DFT results

Compound & Symmetry & System & Theory & Remark & Result & expt. \\
\hline
Sn2PSe2 & R-3m, rhombohedral & -0.8% uniaxial strain along [11-20] & vdW-DF-cx & - & computed energy band gap 0.00 eV & - \\
HfTiSSe3 & Pm & - & N12-SX & - & computed E_g (direct) 0.747 eV & - \\
Sn3Se4Te2 & P3m1, trigonal & on the lattice of Mo3Se4Te2 & r2SCAN+D3(BJ) & - & N(E) within ~0.2 eV of E_F 0.518 states/eV per atom & - \\
C6H5NO3 & P21/m, monoclinic & at 4 GPa & rVV10 & - & harmonic average of the effective mass of holes over crystal directions 1.651 mₑ & - \\
TlRuCrO6 & P312 & - & SOGGA & doubtful & average volume per atom 11.6 Å^3/atom & - \\
Ca2PdAu3Ga2 & P3m1 & - & DFT-HSE06 & - & average volume per atom 20.5 Å^3/atom & - \\
YCo2Mg3 & P6/mmm, hexagonal & - & HSE03 & - & elastic constant C44 44.84 GPa; maximum spin magnetic moment on a single atom 1.907 Bohr magnetons & - \\
ordered Mg0.5Hg0.25Zn0.25Se0.75S0.25 & Cm, monoclinic & at 1.5 GPa & DFT-HSE06 & - & electron band mass 0.17 mₑ & - \\
B2 CuZr & - & - & EAM (force field) & without LO-TO splitting & highest optical phonon frequency at Γ 218 cm-1 & - \\
TaS2 & Pa-3 & - & SevenNet-l3i5 (machine-learned potential) & doubtful: it includes the strain energy of another functional's geometry & ΔE_f -0.63 eV per atom & TaS2 (hexagonal): formation enthalpy = -354 kJ/mol, or -1.223 eV/atom (298 K) \\
Pt6FeIr & P-3m1, trigonal & - & DFT-PBEsol & - & magnetic moment 0.54 μB per atom & - \\
Co3PtGe4 & C2/m, monoclinic & - & SevenNet-0 (machine-learned potential) & - & bulk elastic modulus 151 GPa & - \\
B2 NiMn & Pm-3m & +0.5% biaxial strain in the (001) plane & MACE-MPA-0 (machine-learned potential) & - & average volume per atom 12.7 Å^3/atom & unstrained NiMn (Pm-3m): volume = 13.23 Å³/atom (diffraction) \\
PbGeS3 & P-31m & - & r2SCAN+rVV10 & - & ρ 5.168 g/cm³; average nearest-neighbor distance 2.343 Å; unit-cell parameter a 6.549 Å; c-axis lattice parameter 6.505 Å; mean bond length between the Pb site and its 6 nearest neighbours 2.876 Å & PbGeS3 (monoclinic, P21/c): density = 5.05 g/cm³ \\
AuAg2Sn4 & C2/m, monoclinic & -3% biaxial strain in the (001) plane & DFT-r2SCAN & - & N(E) within ~0.2 eV of E_F 0.361 states/eV per atom; energy relative to the unstrained structure 12.64 meV atom⁻¹; ⟨σ_∥⟩ (tension positive) -2.415 GPa & - \\
BaTeF6 & C2, monoclinic & - & HSE06+BSE & - & median optical excitation energy 9.303 eV & - \\
ZrSe3 & Cmcm, orthorhombic & at 1 GPa & r2SCAN+D3(BJ) & - & unit-cell parameter a 5.385 Å; unit cell dimension b 18.81 Å; c-axis lattice parameter 3.743 Å; ρ 5.747 g/cm³; average nearest-neighbor distance 2.539 Å & - \\
HfNbRuNi & P4mm, tetragonal & - & DFT-r2SCAN & - & computed energy band gap 0.00 eV & - \\
NbCo2Ag & Fm-3m, cubic & - & DFT-r2SCAN & doubtful: two programs disagree under PBEsol & 589 nm extinction coefficient 3.414; 193 nm extinction coefficient 1.877 & - \\
ordered Hg0.4Cd0.6S0.8Te0.2 & R3m, rhombohedral & - & DFT-PBEsol & - & average volume per atom 26.7 Å^3/atom & - \\
ZrRh8 & I4/mmm, tetragonal & - & DFT-PBEsol & - & ΔE_f -0.24 eV per atom & - \\
HgCdTe2 & P-4m2 & - & MACE-MPA-0 (machine-learned potential) & - & bulk elastic modulus 35 GPa & - \\
SrPbSCl2 & P2/m & - & rVV10 & - & average volume per atom 29.5 Å^3/atom & - \\
Ru3Co4Ni & Pm, monoclinic & - & DFT-r2SCAN & - & magnetic moment 1.04 μB per atom & - \\